Calculated properties

Compound; Space group; System; Theory; Result; measured
rock-salt SnSe; Fm-3m; -; rev-vdW-DF2; "cell length a 6.026 angstrom; mass density 6.000 g cm⁻³; average nearest-neighbor distance ⟨d_NN⟩ 3.013 angstrom; smallest first-neighbour distance of tin 3.013 angstrom; maximum first-shell bond length around tin 3.013 angstrom"; "a = 6.02 Å (diffraction); SnSe (Pnma): density 6.179 g/cm³ (273 K)"
Ag7LiO4; C2/m, No. 12; (100) biaxial strain, ε_∥ = +3%, ε_⊥ = 0; PBE0@PBE; calculated bandgap 2.0 eV; -
WNbO5; I4mm, No. 107; external pressure of 6 GPa; r2SCAN meta-GGA; N(E) within ~0.2 eV of E_F 0.258 states/eV per atom; -
Ga8Ni4Sr; I4/mmm, No. 139; -; DFT (PBE); net magnetization 0.0 μ_B/atom; -
PbGe7; P3m1, No. 156; under uniaxial strain of +3.6% in the [1-100] direction, other dimensions fixed; GFN1-xTB (tight binding); "N(E) within ~0.2 eV of E_F 0.113 states/eV per atom; energy relative to the unstrained structure 8.679 meV/atom; longitudinal stress in uniaxial tension (+) or compression (−) 2.912 GPa"; -
SnSi9; I-4m2; -; PET-OMAD-S (machine-learned potential); compression modulus 80 GPa; -
tetragonal Ruddlesden-Popper Hf2Sr3O7; -; -; DFT (PBE); "cell length a 4.130 angstrom; c 21.03 angstrom; mass density 6.775 g cm⁻³; average nearest-neighbor distance ⟨d_NN⟩ 2.200 angstrom; smallest first-neighbour distance of hafnium 2.065 angstrom; maximum first-shell bond length around hafnium 2.093 angstrom"; -
Pb3Ti2SnO9; Cm; -; DFT (PBE); average electron effective mass 1.33 m_e; -